Simulation summary

Crystal	Space group	Method	Remark	Calculated electronic band gap [eV]	lab value
AgGaGeSe4	I-4	DD-RSH-CAM with spin-orbit coupling	-	2.5	Ag0.5Ga0.5Ge0.5Se2 (alloy, I-42d): band gap 1.86 eV
BaGaAlS4	Fddd	DFT-HSE06	-	4.2	-
defect chalcopyrite ZnGa2Se4	I-4	DFT-r2SCAN	-	2.0	band gap 2.2 eV (defect chalcopyrite, 298 K, approximate)
yttrium scandium oxide (YSc3O6)	Ia-3	r²SCAN+rVV10	-	4.2	-
BiScTe3	Pnma	DFT-HSE06	-	1.2	-
Cd5TeS4	I-4m2	DD-r²SCANH with spin-orbit coupling	-	1.6	CdS0.8Te0.2 (alloy, wurtzite, P63mc): optical gap 2.0 eV (film, direct allowed transition, optical transmission)
Ca3CuAg intermetallic	Pmc2_1	r²SCAN+rVV10	-	0.0	-
mercury cadmium telluride (HgCdTe2)	P-4m2	r²SCANh	-	0.8	-
NdTeSe2	Cmcm	DFT-HSE06	4f levels left out	0.0	-
GaSiO3	P-31m	DFT-HSE06	-	5.2	-
lithium yttrium sulfide (Li5YS4)	P2/m	DFT-r2SCAN	-	2.9	-
Bi3O4Cl	C2/c	DFT-HSE06	-	3.6	optical gap 2.79 eV (at an unstated temperature, on a powder)
yttrium scandium oxide (Y3ScO6)	Ia-3	DFT-HSE06	-	5.4	-
cadmium beryllium telluride (Cd3BeTe4)	I-42m	DFT-HSE06	-	2.0	-
Pd7Au intermetallic	Fm-3m	DFT-r2SCAN	-	0.0	-
potassium yttrium copper selenide (K2Y4Cu4Se9)	C2/m	DD-r²SCANH with spin-orbit coupling	-	1.7	-
Ag2HgGeSe2S2	C2	G0W0 with spin-orbit coupling	-	1.1	-
erbium manganese oxide (ErMn2O5)	Pbam	DFT-HSE06	4f levels left out	3.2	-
tricalcium tungstate	R-3	DFT-HSE06	-	4.9	Ca3WO6 (P21/c): band gap 3.6 eV (powder, diffuse reflectance)
bismuth triazide	P-1	DFT-HSE06	-	3.2	-
MnPd8Te2	C2/m	DFT-r2SCAN	-	0.0	-
KMgBi intermetallic	P4/nmm	DFT-HSE06	-	1.0	band gap 0.02 eV (single crystal, 5.2 K, scanning tunnelling spectroscopy)
silver cadmium chloride (Ag6CdCl8)	Fm-3m	DFT-HSE06	-	2.6	-
K2Pb2Ge2O7	P-3	DFT-r2SCAN	-	3.5	-